DFT results

When Mg2Cd4S3Se3 (space group P3m1) is calculated with DFT-r2SCAN, the lattice parameter along the a axis is 4.206 angstrom, the cell length c is 20.55 angstrom, the density is 4.385 g cm⁻³, the mean distance to the closest neighbouring atom is 2.544 angstrom, the smallest first-neighbour distance of sulfur is 2.441 angstrom and the maximum distance from S to its first-shell neighbors is 2.562 angstrom.

When anti-CdI2-type Ti2O (space group P-3m1) is calculated with DFT-PBEsol, the lattice parameter along the a axis is 2.954 angstrom, the cell length c is 4.728 angstrom, the density is 5.193 g cm⁻³ and the mean distance to the closest neighbouring atom is 2.111 angstrom. When it is measured, a = 2.96 Å (anti-CdI2 type, 298 K) and the density is 5 g/cm³ (hexagonal, X-ray density).

When Na2SrGeS4 (space group I-42m) (+1.5% uniaxial strain along [001]) is calculated with DFT-r2SCAN, the lattice parameter along the a axis is 7.121 angstrom, the cell length c is 7.622 angstrom, the density is 2.874 g cm⁻³, the mean distance to the closest neighbouring atom is 2.452 angstrom, the smallest first-neighbour distance of germanium is 2.222 angstrom and the maximum distance from Ge to its first-shell neighbors is 2.222 angstrom. In experiments on unstrained Na2SrGeS4 (trigonal, R3c), the density is 2.998 g/cm³ (calculated from X-ray cell).

We ran DFT-PBE on HfNb2N3 (space group P-3m1) and found that its lattice parameter along the a axis is 3.150 angstrom, its cell length c is 7.730 angstrom, its density is 10.15 g cm⁻³ and its mean distance to the closest neighbouring atom is 2.223 angstrom.

When TiNb5C3N3 (space group Cm) is calculated with DFT-PBE, the lattice parameter along the a axis is 13.65 angstrom, the lattice constant b is 3.132 angstrom, the cell length c is 6.292 angstrom, the density is 7.492 g cm⁻³, the mean distance to the closest neighbouring atom is 2.175 angstrom and the cell angle beta (conventional cell) is 103.3 degrees.

When EuMn6Sn6 (space group P6/mmm) is calculated with PBE+U, the lattice parameter along the a axis is 5.503 angstrom and the cell length c is 9.049 angstrom.

When Co3InPbS2 (space group R-3m) is calculated with DFT-PBEsol, the lattice parameter along the a axis is 5.294 angstrom, the cell length c is 13.47 angstrom, the density is 8.574 g cm⁻³, the mean distance to the closest neighbouring atom is 2.295 angstrom, the smallest first-neighbour distance of cobalt is 2.141 angstrom and the maximum distance from Co to its first-shell neighbors is 2.141 angstrom.

We ran DFT-PBEsol on K3ZnH5 (space group I4/mcm) and found that its lattice parameter along the a axis is 7.347 angstrom, its cell length c is 10.99 angstrom, its density is 2.101 g cm⁻³, its mean distance to the closest neighbouring atom is 2.116 angstrom, its smallest first-neighbour distance of hydrogen is 1.643 angstrom and its maximum distance from H to its first-shell neighbors is 2.748 angstrom. As measured, K3ZnH5 (I4/mcm) has a = 7.582, c = 11.167 Å (diffraction).

When CoCuGe2 (space group Pmn21) is calculated with DFT-PBE, the lattice parameter along the a axis is 3.531 angstrom, the lattice constant b is 5.422 angstrom, the cell length c is 5.916 angstrom, the density is 7.851 g cm⁻³ and the mean distance to the closest neighbouring atom is 2.379 angstrom.

When Ba2TiPbO6 (space group P4/mmm) is calculated with DFT-PBEsol, the lattice parameter along the a axis is 4.149 angstrom, the cell length c is 8.248 angstrom, the density is 7.318 g cm⁻³, the mean distance to the closest neighbouring atom is 2.180 angstrom, the smallest first-neighbour distance of lead is 2.074 angstrom and the maximum distance from Pb to its first-shell neighbors is 2.212 angstrom.

We ran DFT-PBEsol on MnFeCo2Ni4 (space group Pmm2) (+3.6% uniaxial strain along [001]) and found that its lattice parameter along the a axis is 3.452 angstrom, its lattice constant b is 3.461 angstrom, its cell length c is 7.231 angstrom, its density is 8.908 g cm⁻³, its mean distance to the closest neighbouring atom is 2.444 angstrom and its smallest first-neighbour distance of iron is 2.444 angstrom.

We ran PBE+D3(BJ) on BaZrTe6 (space group Amm2) (+1.5% biaxial strain in the (001) plane) and found that its lattice parameter along the a axis is 4.365 angstrom, its lattice constant b is 4.379 angstrom, its cell length c is 25.81 angstrom, its density is 6.692 g cm⁻³, its mean distance to the closest neighbouring atom is 3.106 angstrom and its smallest first-neighbour distance of zirconium is 2.925 angstrom.

When In4AlGaSb6 (space group P3m1) (-1.6% biaxial strain in the (0001) plane) is calculated with DFT-PBE, the lattice parameter along the a axis is 4.531 angstrom, the cell length c is 45.36 angstrom, the density is 5.299 g cm⁻³, the mean distance to the closest neighbouring atom is 2.765 angstrom, the smallest first-neighbour distance of gallium is 2.697 angstrom and the maximum distance from Ga to its first-shell neighbors is 2.741 angstrom.

When 3R graphite (C) (+2% biaxial strain in the (0001) plane) is calculated with r2SCAN+rVV10, the lattice parameter along the a axis is 2.506 angstrom, the cell length c is 10.07 angstrom, the density is 2.184 g cm⁻³, the mean distance to the closest neighbouring atom is 1.447 angstrom, the smallest first-neighbour distance of carbon is 1.447 angstrom and the maximum distance from C to its first-shell neighbors is 1.447 angstrom. In experiments on unstrained C (hexagonal diamond, P63/mmc), the density is 3.51 g/cm³ (theoretical density). In experiments on unstrained C (rhombohedral graphite, R-3m), a = 2.461, c = 10.072 Å.

When HfWO4 (space group Pc) (at 7.5 GPa) is calculated with DFT-PBEsol, the lattice parameter along the a axis is 4.948 angstrom, the lattice constant b is 4.972 angstrom, the cell length c is 5.237 angstrom, the density is 11.25 g cm⁻³, the mean distance to the closest neighbouring atom is 2.022 angstrom and the average of the 7 shortest interatomic distances from the W site is 2.055 angstrom.

When CoNi3 (space group I4/mmm) (+2% uniaxial strain along [001]) is calculated with DFT-PBEsol, the lattice parameter along the a axis is 3.436 angstrom, the cell length c is 7.113 angstrom, the density is 9.292 g cm⁻³, the mean distance to the closest neighbouring atom is 2.430 angstrom, the smallest first-neighbour distance of cobalt is 2.430 angstrom and the maximum distance from Co to its first-shell neighbors is 2.473 angstrom.

When PbRuO3Se (space group Amm2) is calculated with DFT-PBEsol, the lattice parameter along the a axis is 3.371 angstrom, the lattice constant b is 6.487 angstrom, the cell length c is 8.557 angstrom, the density is 7.724 g cm⁻³ and the mean distance to the closest neighbouring atom is 2.075 angstrom.

We ran rVV10 on WReTe4 (space group P-6m2) (at 1 GPa) and found that its lattice parameter along the a axis is 3.637 angstrom, its cell length c is 13.72 angstrom, its density is 9.297 g cm⁻³, its mean distance to the closest neighbouring atom is 2.748 angstrom and its average of the 3 shortest interatomic distances from the Te site is 2.748 angstrom.

When Ta2WS6 (space group Cm) (+0.75% biaxial strain in the (001) plane) is calculated with PBE+D3(BJ), the lattice parameter along the a axis is 5.683 angstrom, the lattice constant b is 9.845 angstrom, the cell length c is 6.209 angstrom, the density is 7.411 g cm⁻³, the mean distance to the closest neighbouring atom is 2.433 angstrom and the smallest first-neighbour distance of tungsten is 2.423 angstrom.

When Sr2NbTiO6 (space group P4/mmm) (+3% biaxial strain in the (001) plane) is calculated with DFT-PBEsol, the lattice parameter along the a axis is 4.078 angstrom, the cell length c is 7.807 angstrom, the density is 5.270 g cm⁻³, the mean distance to the closest neighbouring atom is 2.140 angstrom, the smallest first-neighbour distance of oxygen is 1.935 angstrom and the maximum distance from O to its first-shell neighbors is 2.039 angstrom.

We ran DFT-r2SCAN on Cd2HgZnS4 (space group P3m1) (-1.6% biaxial strain in the (0001) plane) and found that its lattice parameter along the a axis is 4.003 angstrom, its cell length c is 13.63 angstrom, its density is 5.434 g cm⁻³, its mean distance to the closest neighbouring atom is 2.457 angstrom, its smallest first-neighbour distance of cadmium is 2.514 angstrom and its maximum distance from Cd to its first-shell neighbors is 2.522 angstrom.

We ran DFT-PBEsol on SnGe2SiO8 (space group C2/m) (+0.5% uniaxial strain along [001]) and found that its lattice parameter along the a axis is 8.773 angstrom, its lattice constant b is 5.864 angstrom, its cell length c is 4.506 angstrom, its density is 6.019 g cm⁻³, its mean distance to the closest neighbouring atom is 1.846 angstrom and its smallest first-neighbour distance of oxygen is 1.776 angstrom.

We ran DFT-r2SCAN on Ta3AlC2 (space group P6_3/mmc) and found that its lattice parameter along the a axis is 3.091 angstrom, its cell length c is 19.20 angstrom, its density is 12.42 g cm⁻³, its mean distance to the closest neighbouring atom is 2.303 angstrom, its smallest first-neighbour distance of aluminum is 2.848 angstrom and its maximum distance from Al to its first-shell neighbors is 3.091 angstrom. Experiment gives it a = 3.09, c = 19.15 Å (MAX phase) and a density of 12.2 g/cm³ (theoretical density from lattice parameters).

We ran DFT-PBE on CoNiSb6 (space group C2/m) (-1% biaxial strain in the (001) plane) and found that its lattice parameter along the a axis is 12.82 angstrom, its lattice constant b is 9.087 angstrom, its cell length c is 9.170 angstrom, its density is 7.372 g cm⁻³, its mean distance to the closest neighbouring atom is 2.538 angstrom and its smallest first-neighbour distance of antimony is 2.526 angstrom.